Computed values

[SevenNet-0 (machine-learned potential)] GaNi2Co (P4/mmm): cell volume per atom = 11.5 A^3/atom
[LDA+SOC] Mn2GaSi (P4/mmm), on the lattice of Mn2AlSi: magnetic moment per atom = 0.58 μ_B/atom
[MS2] AuSr2P (Fm-3m): hole eff. mass (directional harmonic avg.) = 0.179 m_0
[r2SCANh] Cu3Ga2LaO6 (C2/m) (remark: doubtful: it includes the strain energy of another functional's geometry): alloy formation enthalpy from the R-3m parent compounds LaCuO2 and GaCuO2 = 100.6 meV/atom
[DFT (PBEsol)] Cd2SnO4 (Pbam), +1.2% biaxial strain in the (100) plane: calculated direct gap Eg,dir = 0.467 eV
[hybrid DFT (HSE06)] W2VCN2 (Amm2): electronic density of states near the Fermi level (within about 0.2 eV) = 0.300 states/eV per atom
[hybrid DFT (HSE06)] TiRb2Cl4Br2 (I4/m), fixed Rb2ZrCl4Br2 cell (remark: without LO-TO splitting): highest optical phonon frequency at Γ = 332 cm-1
[rVV10] LaH2I (P-3m1), +3.6% shear deformation between [11-20] and [0001] (remark: without LO-TO splitting): highest optical phonon frequency at Γ = 1021 cm-1
[DFT (r2SCAN)] Cd2MgS2Se (P1) (remark: without LO-TO splitting): highest optical phonon frequency at Γ = 296 cm-1
[DFT (r2SCAN)] Ni2As (P4/nmm), fixed Cu2As cell: mean nearest-neighbour (NN) spacing = 2.396 angstrom, average Ni-site bond length (first coordination sphere) = 2.638 angstrom
[optB88-vdW] scheelite scandium vanadate, +2% biaxial strain in (110), no Poisson relaxation: calculated band-gap energy = 2.33 eV; vs experiment: unstrained ScVO4 (I41/amd): optical gap = 3.49 eV (77 K, lowest band of the luminescence excitation spectrum)
[hybrid DFT (HSE06)] NaAgCdGeSe4 (I-4): cell volume per atom = 27.7 A^3/atom
[DFT-LDA] RbCsAuBi (Ama2): cell volume per atom = 37.8 A^3/atom
[DFT (PBEsol)] Sn2In (Pnnm), fixed AuSn2 cell: mean nearest-neighbour (NN) spacing = 2.714 angstrom, In-site bond length averaged over the 6 nearest neighbours = 2.760 angstrom
[DFT (r2SCAN)] cubic perovskite BaRuO3 (Pm-3m): calculated band-gap energy = 0.00 eV
[DFT (r2SCAN)] Ni3W4 (P6/mmm): formation energy per atom = 0.10 eV per atom
[DFT (r2SCAN)] CoBaSiO6 (P312), fixed BaIrSiO6 cell: frequency of the lowest Γ-point optical mode (negative values denote imaginary frequencies) = 63.34 cm-1
[HISS] BiNa2KBr6 (R3), +1.6% equibiaxial strain in (0001): calculated direct gap Eg,dir = 4.870 eV, strain-induced change in total energy = 1.278 meV/atom, average in-plane stress (σxx + σyy)/2 (tensile > 0) = 0.371 GPa
[PET-MAD-S 1.6 (machine-learned potential)] AlCdIrTi (F-43m): GH = 36.42 GPa, E_VRH = 101.4 GPa, C11 = 177.3 GPa, C12 = 146.8 GPa, C44 = 64.39 GPa, Poisson's ratio (Voigt–Reuss–Hill average) = 0.392
[hybrid DFT (HSE06)] KAsF4 (C2), +1.5% biaxial strain in the (001) plane: calculated band-gap energy = 6.28 eV
[DFT (r2SCAN)] Be2Zn2TeS3 (Pm): crystallographic density Dx = 4.099 g/cm^3, mean nearest-neighbour (NN) spacing = 2.202 angstrom, lattice parameter a = 5.330 angstrom, b lattice parameter = 3.771 angstrom, unit-cell parameter c = 7.511 angstrom, angle β between the conventional lattice vectors a and c = 90.47 °
[LAK] Ti3MoGe2 (P2/m): electronic density of states near the Fermi level (within about 0.4 eV) = 0.658 states/eV per atom
[DFT (r2SCAN)] D019 InTi3 (P6_3/mmc): lattice parameter a = 5.899 angstrom, unit-cell parameter c = 4.772 angstrom, crystallographic density Dx = 5.967 g/cm^3, mean nearest-neighbour (NN) spacing = 2.928 angstrom; vs experiment: a = 5.92 Å (D0_19 (Ni3Sn type), 298 K, X-ray diffraction)
[r2SCAN+D3(BJ)] TaNb3Se8 (R3m) (remark: doubtful: the cell and its end members may not have kept one structure): alloy formation enthalpy from the R3m parent compounds TaSe2 and NbSe2 = -5.575 meV/atom
[SevenNet-l3i5 (machine-learned potential)] Al7P2As3Bi2 (R3m) (remark: without LO-TO splitting): highest optical phonon frequency at Γ = 405 cm-1
[DFT (PBEsol)] Ga2Hf5C3 (R-3m): cell volume per atom = 15.2 A^3/atom
[DFT (PBEsol)] AgCsF5 (C2/m) (remark: without LO-TO splitting): highest optical phonon frequency at Γ = 597 cm-1
[rev-vdW-DF2] CdPb2As2 (R-3m), on the lattice of CdSn2As2: electronic density of states near the Fermi level (within about 0.2 eV) = 0.268 states/eV per atom
[DFT (PBEsol)] ScNaSeTe (R3m): C33 = 60.45 GPa, C44 = 23.07 GPa, Poisson's ratio (Voigt–Reuss–Hill average) = 0.243, polycrystalline longitudinal elastic wave velocity vl = 4.038 km s⁻¹, polycrystalline transverse sound velocity = 2.354 km s⁻¹, ΘD (elastic) = 265.6 K
[optPBE-vdW] InSbS4 (P2/m), under uniaxial strain of -1.5% in the [010] direction, other dimensions fixed (remark: without LO-TO splitting): highest optical phonon frequency at Γ = 328 cm-1
[AM05] Cu7Rh (Fm-3m): electronic density of states near the Fermi level (within about 0.2 eV) = 0.459 states/eV per atom
[r2SCAN+rVV10] HgZn5S4Te2 (Cm): cell volume per atom = 23.1 A^3/atom